crystal; symmetry; system; functional; remark; result; experimental value
Li2CuSb; F-43m; -; DFT (PBEsol); -; hole mass (harmonic mean over directions) 0.137 m_e; -
zinc-blende CdTe; F-43m; -; PBE+D3; -; hole mass (harmonic mean over directions) 0.166 m_e; hole mass 0.66 m_e (zincblende, 77 K)
rock-salt SrO; No. 225; -; HSE06 hybrid DFT; -; calculated smallest direct gap 5.019 eV; smallest direct gap 5.79 eV (at X, at an unstated temperature, by optical measurements, on a single crystal)
stannite-type Cu2CdSnTe4; -; -; HSE06 hybrid DFT; -; calculated smallest direct gap 0.337 eV; -
zinc-blende ZnS; No. 216; -; AM05; -; volume 19.4 Å³/atom; volume 20.51 Å³/atom (diffraction)
gamma-TiAl; P4/mmm; at 5 GPa; MACE-MPA-0 (machine-learned potential); without LO-TO splitting; highest zone-center phonon frequency 301 cm-1; -
RbSe3Cl; No. 160; -; DFT (PBEsol); doubtful; "mean electronic relative permittivity 5.272; long-wavelength refractive index (mean over directions) 2.296"; -
TaTiMo; No. 156; -; DFT (PBEsol); -; formation energy -0.09 eV/atom; -
β-tin Si; -; -; r2SCAN meta-GGA; -; "resistivity times mean free path, ρλ (in the basal plane) 6.540 10⁻¹⁶ Ω m²; resistivity times mean free path, ρλ (along c) 6.362 10⁻¹⁶ Ω m²"; -
β-BeO; -; +0.75% shear strain between [100] and [001]; DFT (PBEsol); -; bulk modulus 206 GPa; unstrained BeO (P63mc): bulk modulus 220 GPa (room temperature or extrapolated to static limit)
half-Heusler HfNiSi; -; -; PET-OMAD-S (machine-learned potential); -; bulk modulus 157 GPa; -
ZnTe; F-43m; -1.5% biaxial strain in the (110) plane; bond-order (force field); -; "energy relative to the unstrained cell 3.547 meV/atom; mean in-plane stress, positive in tension -1.378 GPa"; -
HfAl3; No. 221; on the lattice of HfIr3; DFT-LDA; -; density of states within about 0.2 eV of the Fermi level 0.408 states/eV per atom; -
rutile-type IrO2; -; at 3 GPa; DFT-LDA; -; density of states within about 0.2 eV of the Fermi level 0.448 states/eV per atom; -
hcp Ag; No. 194; started as hcp; PET-MAD-S 1.6 (machine-learned potential); -; volume 17.5 Å³/atom; volume 17.81 Å³/atom (diffraction)
TaVN; P3m1; on the lattice of TaVC; DFT (PBEsol); -; phonon-limited resistivity at 300 K 16.0 μΩ cm; -
zinc-blende GaP; F-43m; -0.75% biaxial strain in the (001) plane; PBEsol0; -; calculated band gap 2.79 eV; GaP (F-43m): band gap 2.3 eV (p-type)
ordered In0.75Al0.25Sb; No. 115; -; PET-OMAD-S (machine-learned potential); without LO-TO splitting; highest zone-center phonon frequency 304 cm-1; -
ordered Hf0.75Zr0.25N; No. 187; -; r2SCAN meta-GGA; -; volume 11.7 Å³/atom; -
rock-salt ZrC; No. 225; at 6 GPa; r2SCAN meta-GGA; -; electrons' mean free path at 300 K 23.64 nm; -
potarite (PdHg); P4/mmm; -; DFT (PBEsol); -; volume 17.1 Å³/atom; volume 16.95 Å³/atom (diffraction)
otavite (CdCO3); No. 167; -; r2SCAN meta-GGA; -; mean electron effective mass 0.57 m_e; -
half-Heusler TiPdGe; -; at 10 GPa; DFT (PBEsol); -; calculated band gap 0.77 eV; -
alpha-GeTe; -; +0.8% biaxial strain in the (0001) plane; r2SCAN meta-GGA; -; mean electron effective mass 0.20 m_e; -
ordered Ge0.25Si0.75; No. 156; -3% biaxial strain in the (0001) plane; r2SCAN meta-GGA; -; "lattice constant a 3.750 Å; lattice constant c 6.454 Å; density 3.315 g/cm³; mean distance to the nearest neighbour 2.326 Å; shortest distance from Ge to its first shell of neighbours 2.336 Å; longest distance from Ge to its first shell of neighbours 2.400 Å"; -
NiAgCu2; P4/mmm; -; DFT (PBE); -; density of states within about 0.2 eV of the Fermi level 0.523 states/eV per atom; -
K3AuO; No. 221; -1.5% biaxial strain in the (001) plane; DFT (PBEsol); -; "shear modulus (Hill average) 13.34 GPa; Young's modulus (Hill average) 33.70 GPa; energy relative to the unstrained cell 2.234 meV/atom; mean in-plane stress, positive in tension -0.848 GPa; Poisson's ratio (Hill average) 0.263"; -
galena (PbS); Fm-3m; at 1 GPa; DFT (PBEsol); -; volume 25.3 Å³/atom; PbS (Fm-3m) at ambient pressure: volume 25.98 Å³/atom (200 K, diffraction)
CaSnN2; No. 166; -; DFT (PBEsol); -; lowest optical phonon at the zone centre (negative if imaginary) 76.61 cm⁻¹; -
Al3PSb2; I-4m2; +1.12% shear strain between [001] and [100]; PET-MAD-S 1.6+D3(BJ) (machine-learned potential); -; "mean lattice thermal conductivity at 300 K 28.41 W/(m K); lattice thermal conductivity across the c axis at 300 K 31.51 W/(m K); mean lattice thermal conductivity at 300 K with a single isotope of each element 28.93 W/(m K)"; -
AlBNP; No. 160; +4.5% shear strain between [1-100] and [0001]; PBE+D3(BJ); -; bulk modulus 172 GPa; -
ordered Ta0.5Nb0.5Mo; No. 10; -; DFT (PBE); -; volume 16.9 Å³/atom; -